rock-salt SrTe [Fm-3m], on the r2SCAN+rVV10 structure by G₀W₀@PBE => calculated Eg 3.07 eV [expt.: smallest direct gap = 3.6 eV (optical spectroscopy)]
tetragonal spinel Mn₃O₄ by r²SCAN+D4 (remark: in its own antiferromagnetic order) => magnetic moment 0.00 μ_B/atom [expt.: net moment = 0.264 μB/atom (the net moment of a spiral magnetic structure, on a single crystal)]